crystal & symmetry & system & functional & V/N [A^3/atom] & expt. \\
\hline
V5Pt & Cmmm & - & HSE & 13.3 & - \\
La$_{2}$Zn$_{3}$Hg$_{3}$Si$_{2}$ & C2 & - & GGA-PBEsol & 20.3 & - \\
GdCu$_{2}$In & Fm-3m & - & LDA+U & 17.1 & volume = 18.31 Å³/atom (diffraction) \\
TiCu$_{2}$ & Cmcm & - & r²SCAN+rVV10 & 12.9 & - \\
AuPt & Pmmn & - & AM05 & 15.9 & - \\
CaNiAgSi$_{2}$ & F222 & - & mBEEF & 17.0 & - \\
Al$_{3}$NPAs & P3m1 & - & PET-OMAD-S (machine-learned potential) & 17.5 & - \\
RuPt & P4/mmm & - & mBEEF & 13.9 & - \\
CsAuF$_{6}$ & R-3m & biaxially strained by -0.5% in the (0001) plane & SCAN+rVV10 & 17.3 & - \\
WGa & Cmcm & - & HSE & 15.2 & - \\
RhCuAl$_{6}$ & Fm-3m & - & PET-OMAD-S (machine-learned potential) & 14.4 & - \\
SrCaMgPAs & Cmc2$_{1}$ & external pressure of 1 GPa & GGA-PBEsol & 24.7 & - \\
LiSiNO & R3m & - & SCAN+rVV10 & 9.4 & - \\
galena (PbS) & Fm-3m & - & DFT-LDA & 25.0 & volume = 26.15 Å³/atom (diffraction) \\
ReMn$_{2}$Ga & Fm-3m & - & DFT-LDA & 11.9 & - \\
CrC$_{4}$ & P4/mnc & - & r²SCAN & 9.6 & - \\
Li$_{2}$InAlS$_{4}$ & I-4 & - & MACE-MPA-0 (machine-learned potential) & 21.7 & - \\
KScO$_{2}$ & P6$_{3}$/mmc & - & GGA-PBEsol & 13.5 & - \\
VSnSSe$_{3}$ & Cm & - & r²SCAN+D3(BJ) & 22.8 & - \\
Zr$_{4}$AgCu & P4/mmm & - & MACE-MPA-0 (machine-learned potential) & 20.5 & - \\
monteponite (CdO) & - & - & PBEsol+D3(BJ) & 12.7 & volume = 12.94 Å³/atom (diffraction) \\
HfGaZn & Imma & - & DFT-LDA & 15.5 & - \\
TiWCu & I4mm & - & optB88-vdW & 14.8 & - \\
MgZn$_{2}$Al$_{2}$O$_{6}$ & R3m & - & GGA-PBEsol & 10.5 & - \\